First-principles data

Compound  Space group  System  Method  Result  lab value
Co3Te4  #227  under biaxial strain of +2% in the (001) plane  SevenNet-l3i5 (machine-learned potential)  strain-induced change in total energy 7.435 meV/atom; average of the two in-plane principal stresses (tension taken as positive) 2.833 GPa  -
MgTi2O4  Fd-3m  -  r2SCAN meta-GGA  total magnetic moment per atom 0.27 Bohr magnetons per atom  -
wurtzite CuCl  #186  -0.8% [1-100] uniaxial strain  RPBE  cell volume per atom 21.4 Å3/atom  unstrained CuCl (P63mc): volume 21.25 Å³/atom (diffraction)
CdMnSSe  R3m  +2% biaxial strain in the (0001) plane  r2SCAN meta-GGA  max. atomic spin moment m_s 4.355 Bohr magnetons  -